Computed values

crystal & symmetry & system & method & remark & result & experiment \\
\hline
Ba-Rh-Sn compound BaRh$_{2}$Sn & R$\bar{3}$m, #166 & -0.75% strain applied along the [0001] axis & r2SCAN & without LO-TO splitting & top optical phonon 210 cm⁻¹ & - \\
RbAgI2O6 & Pm & - & PBEsol & - & mean distance from the Ag site to its 12 nearest neighbours 3.107 Å & - \\
ZrRu3B & Pm-3m & - & LDA & - & calculated band gap 0.0 eV & - \\
Rh$_{2}$CuSi (rhodium copper silicide) & Fm$\bar{3}$m, #225 & - & PET-MAD-S 1.6 (machine-learned potential) & - & volume 12 Å³ per atom & - \\
K$_{2}$TlVSe$_{4}$ (potassium thallium vanadium selenide) & I$\bar{4}$2m, #121 & +1% strain applied along the [001] axis & PBEsol & - & volume 29 Å³ per atom & - \\
La-Lu-Sc-Ag compound LaLuScAg$_{3}$ & I4/mmm, #139 & - & HSE06 & - & volume 24 Å³ per atom & - \\
MgBi$_{2}$HfO$_{6}$ (magnesium bismuth hafnium oxide) & R3, #146 & +4.5% shear deformation between [11$\bar{2}$0] and [0001] & MS0 & - & calculated smallest direct gap 3.359 eV & - \\
Mg-Rh-Ir compound Mg$_{4}$Rh$_{3}$Ir & R$\bar{3}$m, #166 & - & optB88-vdW & - & volume 15 Å³ per atom & - \\
La$_{2}$RhZnC (lanthanum rhodium zinc carbide) & P4/mmm, #123 & - & PET-MAD-S 1.6 (machine-learned potential) & - & energy of formation -0.4 eV per atom & - \\
Zr$_{2}$Si$_{3}$ (zirconium silicide) & Fdd2, #43 & - & PBEsol & without LO-TO splitting & top optical phonon 385 cm⁻¹ & - \\
B2 AuMg & - & +2.25% biaxial (001) strain at constant perpendicular cell length & EAM (force field) & - & lowest optical phonon at the zone centre (negative if imaginary) 228.6 cm⁻¹ & - \\
FrKI$_{2}$ (francium potassium iodide) & R$\bar{3}$m, #166 & +3% biaxial (0001) strain at constant perpendicular cell length & vdW-DF-cx & - & energy relative to the unstrained cell 5.505 meV/atom; mean in-plane stress, positive in tension 0.554 GPa & - \\
zinc aluminate spinel & Fd$\bar{3}$m, #227 & ε = -2.25% along [110], all other strain components zero & PET-OMAD-S (machine-learned potential) & without LO-TO splitting & top optical phonon 768 cm⁻¹ & unstrained ZnAl2O4 (Fd-3m): highest zone-centre phonon = 758 cm⁻¹ (single crystal, Raman) \\
GeSb$_{2}$Sc$_{2}$Te$_{7}$ & P$\bar{3}$m1, #164 & (0001)-plane biaxial strain: -1% & HSE06 & - & calculated smallest direct gap 0.744 eV & - \\
ZnLaYAl & F-43m & - & rev-vdW-DF2 & - & calculated band gap 0.0 eV & - \\
InGaAlAs$_{3}$ (indium gallium aluminum arsenide) & Cc, #9 & - & GFN1-xTB (tight binding) & - & lowest optical phonon at the zone centre (negative if imaginary) 20.21 cm⁻¹ & - \\
dimagnesium silicate & P$\bar{3}$m1, #164 & (0001)-plane biaxial strain: +1% & evGW0@r2SCAN & - & calculated smallest direct gap 7.967 eV & unstrained Mg2SiO4 (forsterite, Pnma): band gap = 8.7 eV (300 K, normal-incidence specular reflectance) \\
rubidium tantalate & Pm$\bar{3}$m, #221 & - & PET-OMAD-S (machine-learned potential) & - & volume 13 Å³ per atom & RbTaO3 (C2/m): volume = 16.53 Å³/atom (diffraction) \\
Sr-Pb-Bi compound SrPb$_{2}$Bi & P4/mmm, #123 & (110)-plane biaxial strain: +0.8% & PET-OMat-S (machine-learned potential) & - & volume 33 Å³ per atom & - \\
ZrTiS6 & Pm & +3.6% shear strain between [010] and [001] & HSE06+D3(BJ) & - & calculated smallest direct gap 1.468 eV; energy relative to the unstrained cell 2.178 meV/atom; shear stress 1.018 GPa & - \\
Al$_{2}$Ga$_{2}$N$_{3}$P & Cmm2, #35 & - & PBEsol & - & calculated band gap 0.2 eV & - \\
La-Rh-Al compound LaRhAl$_{5}$ & P4/mmm, #123 & - & LDA & - & density of states within about 0.2 eV of the Fermi level 0.252 states/eV per atom & - \\
TiWSi$_{4}$ (titanium tungsten silicide) & F222, #22 & - & r2SCAN+SOC & - & volume 14 Å³ per atom & - \\
Mn-Fe-Zn compound MnFeZn$_{2}$ & Fm$\bar{3}$m, #225 & - & HSE06 & - & volume 14 Å³ per atom & - \\